First-principles data

Task: estimate the DFT (PBEsol) result for VMnGaC (vanadium manganese gallium carbide) (space group P63mc).
Answer: mean atomic volume 11.2 A^3/atom

Task: estimate the SevenNet-0 (machine-learned potential) result for CrCu2ZnN (chromium copper zinc nitride) (space group P4/mmm).
Answer: mean atomic volume 11.8 A^3/atom

Task: estimate the DFT (PBEsol) result for MgCrMn2B4 (magnesium chromium manganese boride) (space group Pmmm).
Answer: mean atomic volume 8.9 A^3/atom

Q: What does HSE06 hybrid DFT give for Gd3O (gadolinium oxide) (space group P6322)?
A: The mean atomic volume is 24.3 A^3/atom.

Q: What does DFT-LDA give for Pu2InSi (plutonium indium silicide) (space group P4/mmm) (remark: not the ground state)?
A: The mean atomic volume is 20.9 A^3/atom.

Q: What does r2SCAN meta-GGA give for Cd2Zn3Se3Te2 (space group R3m) (under 2 GPa)?
A: The mean atomic volume is 26.5 A^3/atom.

Q: What does DFT (PBEsol) give for the Ag-Al compound Ag2Al3 (space group I4/mmm)?
A: The mean atomic volume is 16.3 A^3/atom.

As measured, TiAg (P4/mmm) has a volume of 17.17 Å³/atom (diffraction).
Task: estimate the r2SCAN meta-GGA result for the Ti-Ag compound TiAg (space group Pm-3m).
Answer: mean atomic volume 17.5 A^3/atom

Task: estimate the PET-OMat-S (machine-learned potential) result for CuSn2Sb3 (space group Cc) (at 2 GPa).
Answer: mean atomic volume 31.4 A^3/atom

Q: What does WC give for InBiS2 (space group R-3m) (+1.6% biaxial strain in the (0001) plane)?
A: The mean atomic volume is 26.5 A^3/atom.

Task: estimate the DFT (PBEsol) result for BaSr2O3 (space group Immm) (Immm order).
Answer: mean atomic volume 18.1 A^3/atom

Q: What does HSE06 hybrid DFT give for the Y-Pd-In compound Y3PdIn5 (space group P-62m) (uniaxial strain ε = +0.75% along [1-100])?
A: The mean atomic volume is 24.1 A^3/atom.

Q: What does r²SCAN+D3(BJ) give for Sr2SnIrO6 (strontium tin iridium oxide) (space group C2/m)?
A: The mean atomic volume is 12.7 A^3/atom.

Q: What does DFT (PBEsol) give for Hf2Nb2WC5 (space group R3m) (at 1.5 GPa)?
A: The mean atomic volume is 11.2 A^3/atom.

Q: What does r2SCAN meta-GGA give for Ga2Al4N3P3 (space group Cm)?
A: The mean atomic volume is 15.0 A^3/atom.

Q: What does r2SCAN meta-GGA give for HgZn2Te3 (mercury zinc telluride) (space group Cm) (Imm2 atomic arrangement)?
A: The mean atomic volume is 30.7 A^3/atom.

Experimentally, C3H3N3S3 (P-1) at ambient pressure has a volume of 13.54 Å³/atom (173 K, diffraction).
Q: What does r²SCAN+D3(BJ) give for C3H3N3S3 (space group P-1) (at 2 GPa)?
A: The mean atomic volume is 12.0 A^3/atom.

Q: What does HSE06 hybrid DFT give for SrAg2GeS4 (space group Pmn21)?
A: The mean atomic volume is 24.7 A^3/atom.

Q: What does PET-OMAD-S (machine-learned potential) give for Sr4Au3Sb (strontium gold antimonide) (space group I4/mmm) (biaxially strained by -1% in the (001) plane)?
A: The mean atomic volume is 27.5 A^3/atom.

Task: estimate the EAM (force field) result for the Pt-Ag-Cu-Al compound PtAgCu2Al6 (space group P3m1).
Answer: mean atomic volume 16.7 A^3/atom

Measurements on Na3SiTe3 (P21/c) find a volume of 30.87 Å³/atom (diffraction).
Task: estimate the HSE06 hybrid DFT result for Na3SiTe3 (space group C2/m).
Answer: mean atomic volume 31.0 A^3/atom

In experiments on Ag (Fm-3m) at ambient pressure, the volume is 17.06 Å³/atom (diffraction).
Task: estimate the DFT-LDA result for Ag (space group Im-3m) (under 7.5 GPa).
Answer: mean atomic volume 15.3 A^3/atom

Task: estimate the r2SCAN meta-GGA result for HfTi2SiO8 (space group Pmmn).
Answer: mean atomic volume 10.2 A^3/atom

Task: estimate the r2SCAN meta-GGA result for Ta2NiAs (tantalum nickel arsenide) (space group P21/m) (biaxially strained by +1% in the (100) plane).
Answer: mean atomic volume 15.3 A^3/atom

Q: What does r2SCAN meta-GGA give for AuCu2GaS4 (gold copper gallium sulfide) (space group I-42m) (biaxially strained by -2% in the (001) plane)?
A: The mean atomic volume is 18.9 A^3/atom.

Task: estimate the vdW-DF2 result for ZrSPo (space group Pnma).
Answer: mean atomic volume 31.9 A^3/atom

Q: What does r2SCAN meta-GGA give for Al5P2AsSb2 (space group Imm2) (under 3 GPa)?
A: The mean atomic volume is 23.4 A^3/atom.

Q: What does MACE-MPA-0 (machine-learned potential) give for Sr3BiO6 (strontium bismuth oxide) (space group R-3) (uniaxial strain ε = +1% along [0001])?
A: The mean atomic volume is 17.4 A^3/atom.

Q: What does DFT (PBEsol) give for the Co-Pd-Ni compound Co4Pd5Ni (space group P2/m)?
A: The mean atomic volume is 12.7 A^3/atom.

When unstrained C8H10 (Pbca) is measured, the volume is 9.77 Å³/atom (150 K, diffraction).
Q: What does rVV10 give for C8H10 (space group Pbca) (-4.5% biaxial strain in the (100) plane) (remark: doubtful: two programs disagree under rVV10)?
A: The mean atomic volume is 8.8 A^3/atom.

Task: estimate the r²SCAN-L result for MgHg3Se3Te (space group Amm2).
Answer: mean atomic volume 30.7 A^3/atom

Task: estimate the AM05 result for Pb2Cd2S3Te (space group Amm2).
Answer: mean atomic volume 30.2 A^3/atom